Calculated properties

## cubic Li4AlGa3C4 (#215)
PET-OMAD-S (machine-learned potential) results
atomic volume: 10.0 Å³ per atom

## α-quartz GeO2 (P3221)
MACE-MPA-0 (machine-learned potential) results
atomic volume: 14.4 Å³ per atom
experiment: volume = 13.53 Å³/atom (diffraction)

## trigonal Ga2AsSb (#156)
MACE-MPA-0 (machine-learned potential) results
atomic volume: 26.9 Å³ per atom

## hexagonal Ag6GaSn (#187)
PET-OMat-S (machine-learned potential) results
atomic volume: 18.5 Å³ per atom

## orthorhombic TaTi3O8 (#47)
DFT-PBEsol results
atomic volume: 10.7 Å³ per atom

## rhombohedral Y2Se3 (#166)
PET-OMat-S+D3(BJ) (machine-learned potential) results
atomic volume: 27.6 Å³ per atom

## tetragonal AlGaP2 (#115)
DFT (LDA) results
atomic volume: 20.0 Å³ per atom

## Cu2HfP2 (P-3m1)
SevenNet-0 (machine-learned potential) results
atomic volume: 15.4 Å³ per atom

## HfZr5N4 (Pm)
PET-MAD-S 1.6 (machine-learned potential) results
atomic volume: 14.7 Å³ per atom

## orthorhombic Ag5Cl3IBr (#44)
GFN1-xTB (tight binding) results
atomic volume: 23.8 Å³ per atom

## tetragonal Cs5RbO2Br2 (#139)
DFT-PBE results
atomic volume: 39.8 Å³ per atom

## orthorhombic TiRuO4 (#65)
DFT-PBE results
atomic volume: 10.8 Å³ per atom

## monoclinic Hf4Zr2TiIrSi8 (#6)
PET-OMat-S (machine-learned potential) results
atomic volume: 16.6 Å³ per atom

## Ga3AlP3As (Cm)
DFT-PBEsol results
atomic volume: 20.8 Å³ per atom

## orthorhombic W2MoSi6 (#21)
DFT-PBEsol results
atomic volume: 13.3 Å³ per atom

## monoclinic Zr2SnPtS8 (#12)
PBE+D3(BJ) results
atomic volume: 21.1 Å³ per atom

## monoclinic HfTiSi2 (#11)
DFT (r2SCAN) results
atomic volume: 15.9 Å³ per atom

## ferroelectric LiNbO3 (R3c)
MACE-MPA-0+D3(BJ) (machine-learned potential) results
atomic volume: 10.8 Å³ per atom
experiment: volume = 10.62 Å³/atom (293 K, diffraction)

## orthorhombic CrGe2Se2S (#71)
DFT (r2SCAN) results
atomic volume: 20.2 Å³ per atom

## trigonal Ga3P2As (#156)
DFT-PBEsol results
atomic volume: 20.9 Å³ per atom

## tetragonal TaNiAl2 (#119)
PET-OMat-S (machine-learned potential) results
atomic volume: 14.7 Å³ per atom

## orthorhombic Cd8SSeTe6 (#25)
MACE-MPA-0+D3(BJ) (machine-learned potential) results
atomic volume: 32.8 Å³ per atom

## MnVO3 (R3c)
DFT-PBEsol results
atomic volume: 10.1 Å³ per atom

## orthorhombic PdNi2 (#71)
PET-OMat-S (machine-learned potential) results
atomic volume: 12.4 Å³ per atom

## cubic LaAg2 (#227)
vdW-DF-C09 results
atomic volume: 22.3 Å³ per atom

## B-Ta2O5 (C2/c)
DFT (r2SCAN) results
atomic volume: 12.0 Å³ per atom
experiment: Ta2O5 (Pmmm): volume = 12.73 Å³/atom (diffraction)

## tetragonal Ta2TiC3 (#139)
PET-MAD-S 1.6 (machine-learned potential) results
atomic volume: 10.8 Å³ per atom

## tetragonal Zn2SnGeP4 (#82)
DFT (LDA) results
atomic volume: 20.7 Å³ per atom

## beta-GaSe
PBE+D3(BJ) results
atomic volume: 24.7 Å³ per atom
experiment: volume = 24.13 Å³/atom (diffraction)

## Sb2OTe2 (C2/m)
PBE+D3 results
atomic volume: 29.0 Å³ per atom

## monoclinic WMo2S6 (#8)
PBE+D3(BJ) results
atomic volume: 17.3 Å³ per atom

## YI3 (R-3)
SevenNet-l3i5+D3(BJ) (machine-learned potential) results
atomic volume: 40.6 Å³ per atom
experiment: volume = 42.23 Å³/atom (293 K, diffraction)